Compound & Symmetry & Case & Theory & Remark & Mean atomic volume [Å^3/atom] & expt. \\
\hline
CaAg2Si2 & I4/mmm & - & DFT (PBEsol) & - & 19 & - \\
ordered MgSiP$_{0.5}$Sb$_{0.5}$As & C2 & under biaxial strain of -1.5% in the (001) plane & MACE-MPA-0 (machine-learned potential) & - & 24 & - \\
PdCu$_{3}$ & I4/mmm & - & MACE-MPA-0 (machine-learned potential) & - & 13 & PdCu3 (P4/mmm): volume 12.50 Å³/atom (diffraction) \\
La$_{2}$Pd$_{2}$Sn & Immm & - & BEEF-vdW & - & 25 & - \\
B2 RuAl & Pm-3m & -1.2% uniaxial strain along [001] & DFT (PBEsol) & - & 13 & unstrained RuAl (Pm-3m): volume 13.39 Å³/atom (diffraction) \\
RbCdYBr6 & P312 & - & r²SCAN+D3(BJ)-ATM & - & 37 & - \\
V$_{5}$Sn & Cmmm & - & HSE06 hybrid DFT & - & 14 & - \\
WVIr2 & P4/mmm & - & TM & doubtful: the cell isn't fully relaxed & 14 & - \\
CdTl$_{4}$Sb$_{4}$S & R3m & - & DFT (PBEsol) & - & 34 & - \\
Li2ZnSnSeTe3 & Cm & - & MACE-MPA-0 (machine-learned potential) & - & 30 & - \\
HfPt$_{6}$Si$_{4}$ & P-6m2 & - & r2SCAN meta-GGA & - & 15 & - \\
Mg3ZnO2S2 & Pmm2 & - & DFT (PBEsol) & - & 14 & - \\
KLiBe2Sb2 & P-3m1 & - & MS0 & - & 22 & - \\
Ga$_{2}$AlAs$_{3}$ & F222 & - & r2SCAN meta-GGA & - & 19 & - \\
TaFe$_{3}$Ni$_{2}$ & Fmm2 & - & SevenNet-l3i5 (machine-learned potential) & doubtful: it relaxed to a cell whose proportions differ from the given one's by over 8% & 13 & - \\
Ba2TiTaO6 & Fm-3m & - & PET-OMAD-S (machine-learned potential) & - & 13 & - \\